When the (1-10) surface of Cs4AuInSn3 (P1) is calculated with r2SCAN, the surface energy is 0.10 J/m2.

When Cu2HfRuS5 (I-4) is calculated with r2SCAN+rVV10 (remark: the magnetic order is undecided), the net moment is 0.02 μB/atom.

We ran r2SCAN on Ga2Ge (Amm2) and found that its density is 5.40 g/cm³, its energy above competing phases is 54 meV/atom, its cohesive energy is 3.13 eV/atom and its states at Fermi level is 0.21 per eV per atom.

When Zn2MoO5 (C2/c) is calculated with r2SCAN, the density is 5.28 g/cm³, the energy above competing phases is 29 meV/atom and the cohesive energy is 4.71 eV/atom.

We ran r2SCAN+rVV10 on TlGeSe3 (Cc) and found that its density is 5.97 g/cm³, its energy above competing phases is 5 meV/atom and its cohesive energy is 3.26 eV/atom.

When Ba8In6O17 (C2/m) is calculated with r2SCAN, the net moment is 0.00 μB/atom.

When BiCuInSe4 (R-3m) is calculated with r2SCAN+rVV10, the energy of formation is -0.43 eV/atom.

We ran r2SCAN on MgMoCo (Pc) and found that its volume is 16.2 Å³/atom.

We ran revTPSS on CaIn2 (P63/mmc) and found that its energy of formation is -0.46 eV/atom.

When PdGaS3 (Pnnm) is calculated with r2SCAN+rVV10, the density is 4.27 g/cm³, the energy above competing phases is 51 meV/atom and the cohesive energy is 3.89 eV/atom.

When SrCuF4 (I4/mcm) is calculated with r2SCAN+U, the energy of formation is -3.08 eV/atom.

When Fe6BeGa (I41/amd) is calculated with PBEsol, the energy of formation is -0.05 eV/atom.

We ran r2SCAN+rVV10 on ScInHfS5 (Cm) and found that its energy of formation is -1.54 eV/atom.

We ran HSE06 on Cu3O2(O2) (P-1) and found that its largest atomic moment is 0.71 μB, its magnetisation is 0.00 T and its lead of parallel spins over the best other order is -29 meV per magnetic atom.

When ordered Zr0.5Ti0.5O2 (Cmmm) is calculated with r2SCAN, the volume is 11.6 Å³/atom.

We ran r2SCAN+U on Ca2TiVO6 (P21/c) and found that its volume is 11.0 Å³/atom.

When RuIrSe4 (P2/m) is calculated with r2SCAN+rVV10, the volume is 18.8 Å³/atom.

We ran r2SCAN on LaMnSi (P4/nmm) and found that its computed band gap is 0.00 eV.

When a (110)-oriented surface of Cr6Co3NiSi2C2 (Ima2) is calculated with r2SCAN, the surface energy is 2.38 J/m2.

When Nb4Mn6ZnGa (P-3m1) is calculated with r2SCAN, the density is 7.82 g/cm³, the energy above competing phases is 21 meV/atom, the cohesive energy is 4.25 eV/atom and the states at Fermi level is 0.63 per eV per atom.

Experiment gives GeTeS (β) a density of 4.7 g/cm³ (phase obtained by shock compression). When GeTeS (I4/mmm) is calculated with r2SCAN+rVV10, the density is 4.72 g/cm³, the energy above competing phases is 206 meV/atom, the cohesive energy is 3.23 eV/atom and the states at Fermi level is 0.28 per eV per atom.

We ran r2SCAN on Zr3PtB3 (C2/m) and found that its volume is 14.0 Å³/atom.

We ran r2SCAN on ZrFeAl4 (P4/mmm) (remark: the magnetic order is undecided) and found that its largest atomic moment is 2.75 μB, its magnetisation is 0.31 T, its size of the spin polarisation at Fermi level is 38 % and its lead of parallel spins over the best other order is 3 meV per magnetic atom.

We ran r2SCAN on Y3PdH5 (Pmmm) and found that its volume is 12.8 Å³/atom.

We ran r2SCAN+rVV10 on La2AlSe5 (Pmc21) and found that its density is 5.59 g/cm³, its energy above competing phases is 67 meV/atom, its cohesive energy is 4.98 eV/atom and its states at Fermi level is 0.07 per eV per atom.

When MnCo2Pt (Fm-3m) is calculated with r2SCAN, the energy of formation is -0.16 eV/atom.

When Nb2V9SiB6 (P4/mcc) is calculated with r2SCAN, the shear modulus is 180 GPa and the Young's modulus is 432 GPa.

When AuAlWO6 (P21/m) (without spin polarization) is calculated with r2SCAN, the density is 7.70 g/cm³ and the cohesive energy is 5.46 eV/atom.

Measurements on Fe2CoSi (F-43m) find a saturation moment per atom of 1.3 μB (polycrystal, 1.8 K, SQUID magnetometry). When Fe2CoSi (Cmcm) is calculated with PBEsol (remark: the magnetic order is undecided), the largest atomic moment is 1.89 μB, the magnetisation is 1.22 T, the size of the spin polarisation at Fermi level is 19 % and the lead of parallel spins over the best other order is 4 meV per magnetic atom.

We ran r2SCAN on BaGa2MoS6 (P-1) and found that its density is 3.78 g/cm³, its energy above competing phases is 96 meV/atom and its cohesive energy is 4.29 eV/atom.

When GeSbTe (P-3m1) (start: HSE06) is calculated with G0W0 from HSE06 with spin-orbit coupling, the margin of the class by G0W0 is 0.21 eV, the inversion energy by G0W0 (negative if inverted) is -0.21 eV and the lasting inversion energy by G0W0 is -0.21 eV.

We ran r2SCAN on ReCoCu2AuGe (P21/m) and found that its density is 12.93 g/cm³, its energy above competing phases is 156 meV/atom, its cohesive energy is 4.46 eV/atom and its states at Fermi level is 0.41 per eV per atom.